formula & symmetry & functional & result & lab value \\
\hline
C₆H₁₄CuN₄O₁₂ & P1̄ & r2SCAN+rVV10 & μ_Cu 0.72 μ_B & - \\
CrHI4 & C2/c & r2SCAN+U+rVV10 & magnetization 0.16 T & - \\
double perovskite Ca₂NiOsO₆ & - & r2SCAN+U & calculated E_g (with SOC) 0.00 eV & band gap 0.33 eV (polycrystal, transport gap from activated four-probe dc conductivity) \\
Mo₅B₃ & I4/mcm & r2SCAN meta-GGA & product of resistivity and electron mean free path along the least favourable axis 9.43 ×10⁻¹⁶ Ω m² & - \\
Sc₂(CN₂)₃ & R3̄c & r2SCAN shifted to the HSE06 gap & static index of refraction (electronic only) 2.05; clamped-ion dielectric permittivity ε(∞) 4.20; refractive index at 589 nm 2.13; Δn (long-wavelength limit) 0.724; birefringence Δn at 589 nm 0.812; Abbe number 18 & - \\
LaPd9Au3 & C2/m & r2SCAN meta-GGA & volume 17.3 Å3/atom & - \\
SrAu₄Zn₂ & I4/mmm & r2SCAN meta-GGA & plasma frequency ω_p 5.25 eV; Fermi velocity v_F (rms) 8.44 ×10⁵ m/s; ρ_0 × λ 17.2 ×10⁻¹⁶ Ω m²; lowest Drude plasma frequency 5.19 eV; largest principal plasma frequency 5.38 eV; resistivity–mean free path product along the best axis 17.2 ×10⁻¹⁶ Ω m² & - \\
Ag2AsS2 & C2/m & r2SCAN meta-GGA & optical absorption per unit volume of a small spherical particle in water between 400 and 700 nm 10 μm²/μm³; optical absorption per unit volume of a small spherical particle in water between 700 and 1350 nm 11 μm²/μm³ & - \\